DFT results

SnSiGe2(11-20) slab (P3m1), 8.2 Å thick hydrogen-passivated film by DFT (PBEsol) => computed E_g^dir 1.572 eV
MgCdAsCl (P3m1), (11-20) surface, 6.6 Å film by HSE06 hybrid DFT => computed E_g^dir 1.471 eV
Si2GeSn (P3m1), (11-20) surface, 4.0 Å film, hydrogen-capped by r2SCAN meta-GGA => computed E_g^dir 3.049 eV
In2AlGaSe2Te2 (Pm), two-dimensional crystal, 2L by PBE+D3(BJ) => computed E_g^dir 0.879 eV
Mg2ZnSTe2(11-20) slab (P3m1), slab thickness = 6.5 Å by PBE+D3(BJ) => computed E_g^dir 2.245 eV
fluorite CdF2 (Fm-3m), (110) surface, 15.2 Å film by DFT-LDA => computed E_g^dir 2.798 eV; vs experiment: bulk CdF2 (Fm-3m): smallest direct gap 8.7 eV
silver copper sulfide (AgCuS) (Cmcm) by DFT (PBE) => computed E_g^dir 0.380 eV; vs experiment: AgCuS (room-temperature orthorhombic (beta), Cmc21): band gap 0.9 eV (optical diffuse reflectance)
wurtzite indium antimonide(10-10) slab, slab thickness = 4.0 Å by r2SCAN meta-GGA => computed E_g^dir 1.667 eV; vs experiment: bulk InSb (F-43m): band gap 0.17 eV (298 K)
BiSbSe2Te (C2/m), two-dimensional crystal, 2L by PBE+D3(BJ) => computed E_g^dir 0.547 eV; vs experiment: bulk BiSbSe2Te (tetradymite solid solution, R-3m): band gap 0.3 eV (77 K, scanning tunneling spectroscopy)
dicalcium cuprate (Ca2CuO3) (Immm), (010) surface, slab thickness = 7.6 Å by revPBE => computed E_g^dir 0.576 eV
hexagonal diamond silicon(11-20) slab, 7.7 Å thick hydrogen-passivated film by DFT (PBE) => computed E_g^dir 1.989 eV; vs experiment: bulk Si (Fd-3m): smallest direct gap 3.5 eV (single crystal, approximate)
monoclinic GaAlO3(100) slab (C2/m), slab thickness = 5.9 Å by DFT (PBEsol) => computed E_g^dir 3.220 eV; vs experiment: GaAlO3 (alloy, R-3c): band gap 6.45 eV (film, XPS energy-loss onset)